How well do first-principles methods describe BaHoFe2O5 (P4/mmm)?

Volume. Calculations give 12.58 Å³/atom with r²SCAN, 12.17 Å³/atom with PBEsol and 12.8 Å³/atom with PBE. In the lab it is 12.95 Å³/atom (diffraction).